Formula & Space group & expt. & Functional & Remark & Result \\
\hline
Zn$_2$Cd$_2$Se$_2$TeS & P3m1, no. 156 & - & PET-MAD-S 1.6 (machine-learned potential) & - & Hill-averaged shear modulus G$_H$ 19.97 GPa; Young's modulus E in the Hill approximation 53.08 GPa; C11 76.91 GPa; C12 37.91 GPa; C13 34.48 GPa; C33 101.1 GPa \\
Ga$_7$P$_3$Sb$_4$ & Imm2, no. 44 & - & PET-OMat-S (machine-learned potential) & - & Hill-averaged shear modulus G$_H$ 33.43 GPa; Young's modulus E in the Hill approximation 83.27 GPa \\
marcasite-type RuSb2 & Pnnm & Debye temperature = 359 K (single crystal, calorimetric, specific heat) & PET-OMAD-S (machine-learned potential) & - & Hill-averaged shear modulus G$_H$ 72.00 GPa; Young's modulus E in the Hill approximation 178.9 GPa; Poisson's ratio ν$_H$ in the Hill approximation 0.242; longitudinal wave velocity of the polycrystalline aggregate 4.827 km s⁻¹; isotropic aggregate V$_S$ 2.815 km s⁻¹; Debye temperature Θ$_D$ from the average sound velocity 337.0 K \\
NbVLi$_2$O$_6$ & R3, no. 146 & - & PET-MAD-S 1.6 (machine-learned potential) & - & Hill-averaged shear modulus G$_H$ 49.44 GPa; Young's modulus E in the Hill approximation 127.8 GPa; C11 188.7 GPa; C12 54.63 GPa; C13 55.76 GPa; C33 217.1 GPa \\
CoFe3 & C2/m & - & MEAM (force field) & doubtful & Hill-averaged shear modulus G$_H$ 54.89 GPa; Young's modulus E in the Hill approximation 150.0 GPa; ω$_{max}$(Γ) of the simulation cell 289.0 cm⁻¹; Poisson's ratio ν$_H$ in the Hill approximation 0.367; longitudinal wave velocity of the polycrystalline aggregate 5.674 km s⁻¹; isotropic aggregate V$_S$ 2.603 km s⁻¹ \\
Co$_4$ScLiSe$_8$ & F-43m, no. 216 & - & GGA-PBEsol & - & Hill-averaged shear modulus G$_H$ 25.75 GPa; Young's modulus E in the Hill approximation 69.94 GPa; C11 106.0 GPa; C12 70.38 GPa; C44 32.93 GPa \\
MgCo2O3 & Imm2 & - & SevenNet-0 (machine-learned potential) & not the ground state & Hill-averaged shear modulus G$_H$ 28.04 GPa; Young's modulus E in the Hill approximation 77.44 GPa; Poisson's ratio ν$_H$ in the Hill approximation 0.381; longitudinal wave velocity of the polycrystalline aggregate 5.821 km s⁻¹; isotropic aggregate V$_S$ 2.555 km s⁻¹; Debye temperature Θ$_D$ from the average sound velocity 372.5 K \\
CdCaBr$_4$ & C2/m, no. 12 & - & PBE+D3(BJ) & - & Hill-averaged shear modulus G$_H$ 8.54 GPa; Young's modulus E in the Hill approximation 22.01 GPa \\